Simulation summary

With r²SCAN+rVV10, we obtain for the triclinic Hf3ZrO8 (10-1) surface (P1) an electron affinity χ from a semilocal functional of 1.67 eV and a semi-local DFT ionization potential (IP) of 6.33 eV.
Calculations on BaOsGa3 (Pm-3m) with DFT (r2SCAN) yield a heat of formation of -0.5 eV atom⁻¹.
With DD-RSH-CAM with spin-orbit coupling, we obtain for pyrochlore yttrium dititanate (Fd-3m) a calculated band gap of 5.7 eV.
With DFT (r2SCAN), we obtain for the orthorhombic MoNiP (112) surface (Pnma) (treated as non-magnetic) an electron work function of 4.7 eV.
With DFT (r2SCAN), we obtain for orthorhombic YBiGeO5 (Pbca) a bulk modulus B of 109 GPa.
With DFT (r2SCAN), we obtain for orthorhombic Co12Si18H (Amm2) (treated as non-magnetic) a theoretical density of 5.33 g/cm³, a cohesive energy E_c of 4.87 eV atom⁻¹ and a density of states at the Fermi energy of 0.346 per eV per atom.
Calculations on trigonal gadolinium oxycyanamide (P-3m1) with DFT (r2SCAN) yield a calculated band gap of 4.1 eV.
With r²SCAN+rVV10, we obtain for the tetragonal CuCd2InS4 (110) surface (I-4) (remark: perhaps lowered by a distortion) a surface energy of 1.0 J/m^2.
With hybrid DFT (HSE06), we obtain for triclinic K3SnO3(NH2) (P-1) a calculated band gap of 4.2 eV.
With DFT (r2SCAN), we obtain for Y3Ni6Sn5 (Immm) a bulk modulus B of 111 GPa.
Calculations on the orthorhombic barium metatantalate (010) surface (Pmma) with DFT (r2SCAN) yield a surface energy of 1.2 J/m^2.
With the study of a defect (r²SCAN, against HSE06's band edges, with one trapped carrier's self-interaction removed), we obtain for Zr on P's site in Mg2PN3 (Cmc21) a formation energy of the defect with the Fermi level at mid-gap, under growth conditions that favour it of 2.05 eV.
Calculations on trigonal K4Hf5O12 (P-3m1) with DFT (r2SCAN) (remark: with most of the surface rearranged) yield a Wulff shape elongation of 1.13, an equilibrium crystal shape (ECS) flatness of 1, a fractional area of the dominant set of symmetry-equivalent faces on the Wulff polyhedron of 39 %, an area-weighted mean surface energy from the Wulff construction of 1.07 J/m^2, a formation energy at a particle size of 5 nm of -3.114 eV atom⁻¹ and an ECS sphericity of 0.93.
Calculations on triclinic Te2O3F2 (P-1) with r²SCAN+rVV10 yield a theoretical density of 5.71 g/cm³, an energy above the lowest-energy combination of other phases of -20 meV atom⁻¹ and a cohesive energy E_c of 3.76 eV atom⁻¹.
With DFT (r2SCAN), we obtain for the (112) surface of CuAu-ordered GaAlAs2 (P-4m2) a surface energy of 0.8 J/m^2.
With r²SCAN+U, we obtain for cubic Cu5FeO8 (F-43m) a theoretical density of 5.93 g/cm³ and an energy above the lowest-energy combination of other phases of 11 meV atom⁻¹.
Calculations on monoclinic Zn3Al2Se6 (C2) with DFT (r2SCAN) yield an electron effective mass of 0.18 mₑ.
With DFT (r2SCAN), we obtain for orthorhombic Hg2CdSe2S (Cmc21) a calculated E_g (direct) of 0.11 eV.
Calculations on FePt7N16 (R-3) with DFT (r2SCAN) yield a theoretical density of 12.36 g/cm³, an energy above the lowest-energy combination of other phases of 424 meV atom⁻¹ and a cohesive energy E_c of 4.69 eV atom⁻¹.
With DFT (r2SCAN), we obtain for orthorhombic Pd9Si2 (Pnma) a r2SCAN-calculated hydrogen adsorption energy ΔE_H of -0.55 eV.
Calculations on the trigonal Pb5Bi2Te8 (0001) surface (P-3m1) with DFT (r2SCAN) yield an electron affinity χ from a semilocal functional of 4.32 eV and a semi-local DFT ionization potential (IP) of 5.20 eV.
With hybrid DFT (HSE06), we obtain for rhombohedral GaAlAsP (R3m) a N_v*K* for holes (HSE06) of 1.1, a HSE06 hole effective mass along the lightest direction of 0.41 mₑ, a HSE06 hole effective mass along the heaviest direction of 1.01 mₑ, a min[E_VB1(k) − E_VB2(k)] for the top two valence bands near the VBM (HSE06) of 0.05 eV, an assured hole complexity factor calculated with the HSE06 hybrid functional of 1.1 and an assured hole density-of-states effective mass (HSE06) of 0.56 mₑ.
With DFT (r2SCAN), we obtain for a neutral vacant Al site in hexagonal Rh2Al5 (P63/mmc) a net moment change per monovacancy (ΔM_vac) of 0.00 μB.
Calculations on La6UO12 (R-3) with DFT (r2SCAN) yield a calculated band gap of 2.2 eV.
Calculations on triclinic Li16Tl15Zn16MnS32 (P1) with r²SCANh (remark: the magnetic order is undecided) yield a magnetization M of 0.1 μB/atom.
Calculations on Pr5PdSb2 (Pnma) with r²SCAN+rVV10 (remark: 4f moments left out; the magnetic order is undecided) yield a magnetization M of 0.1 μB/atom.
Calculations on orthorhombic strontium thiogallate (Cccm) with G₀W₀@r²SCAN yield a calculated fundamental band gap from G₀W₀ of 4.56 eV. Measurements on SrGa2S4 (orthorhombic, Fddd) find a band gap of 4.4 eV.
With hybrid DFT (HSE06), we obtain for β-tin (I41/amd) a volume of 27 Å^3/atom. Experimentally, Sn (I41/amd) has a volume of 27.05 Å³/atom (diffraction).
Calculations on the (001) surface of Sr2MgTi3O9 (P4/mmm) (atoms: as cut, against: GaAs) with band alignment (HSE06, as a correction to r²SCAN+rVV10) yield a ΔE_c relative to GaAs (HSE06) of 1.99 eV, an E_v(GaAs) − E_v at the HSE06 level of -0.05 eV and a minimum band offset relative to GaAs (HSE06) of -0.05 eV.
With an independent-particle absorption spectrum (r²SCAN, shifted to HSE06's gap), we obtain for cubic Gd2HgS4 (Fd-3m) (gap: HSE06, wavelength: 589, thickness: 500) a calculated blueshift of the optical absorption onset from the electronic band gap of 0.05 eV, a 589 nm refractive index of 2.72 and a birefringence at 589 nm of 0.003.
With DFT (r2SCAN), we obtain for the monoclinic HfWO4 (111) surface (P2/c) (remark: perhaps lowered by a distortion) a surface energy of 0.8 J/m^2.
With DFT (r2SCAN), we obtain for the triclinic SrFe2(P2O7)2 (10-1) surface (P-1) (remark: may be polar) a surface energy of 1.0 J/m^2.